DFT results

Pd₅PtCu₂ (I4/mmm)
functional: EAM (force field)
volume: 14.0 Å³/atom

LaAgNiZn (R3m)
functional: LDA
volume: 19.0 Å³/atom

Ti4WCo3 (P4/mmm)
functional: rVV10
volume: 14.1 Å³/atom

zirconium trialuminide (P4/mmm)
functional: PBEsol
volume: 17.7 Å³/atom
measured: Al3Zr (I4/mmm): volume 17.26 Å³/atom (diffraction)